HfO2 in Pbcn by r2SCAN+U → volume 12.2 Å³/atom [lab value: HfO2 (P21/c): volume 11.53 Å³/atom (diffraction)]
Ni2WO6 in P-3 by r2SCAN+U → volume 12.0 Å³/atom